GaPOS3 (P1) ([001] axis strained uniaxially by +1.2%) was studied in DD-r2SCANH, where its computed band gap equals 5.00 eV.

RhO2F6 (P-1) (at 8 GPa) was studied in r2SCAN+D3(BJ), where its computed band gap equals 0.00 eV.

Within HISS, zinc-blende mercury telluride (at p = 8 GPa) is found to have a computed band gap of 0.67 eV. In the lab, HgTe (F-43m) at ambient pressure shows a band gap of 0 eV (a semimetal, at an unstated temperature).

Within r2SCAN, gamma-H2CdO2 is found to have a computed band gap of 2.31 eV. Experiment gives H2CdO2 (P-3m1) a band gap of 4.45 eV (nanostructure, 40 nm, optical absorption).

MgSc2ZrO6 (magnesium scandium zirconium oxide) (R3) was studied in HISS, where its computed band gap equals 7.01 eV.

Within PBEsol, HgHfCl6 (mercury hafnium chloride) (R-3) ([0001] axis strained uniaxially by +1.5%) is found to have a computed band gap of 2.13 eV.

CdZn2Se3 (cadmium zinc selenide) (P3m1) (at p = 4.5 GPa) was studied in HISS, where its computed band gap equals 2.47 eV.

AlPS3 (C2/m) was studied in rVV10, where its computed band gap equals 1.07 eV.

Within r2SCAN+D3(BJ), SiSTe (R-3m) (biaxial ε_∥ = +1.5%, (0001) plane) is found to have a computed band gap of 0.00 eV.

Within r2SCAN, RbHgInF6 (rubidium mercury indium fluoride) (P312) (fixed RbHgScF6 cell) is found to have a computed band gap of 3.62 eV.

RbCrS2 (R3m) was studied in PBEsol0 (remark: doubtful: the step to a band edge, which was taken from another method's bands, may not hold here), where its computed band gap equals 3.10 eV.

MgB2GeN4 (I-42m) was studied in TASK, where its computed band gap equals 4.33 eV.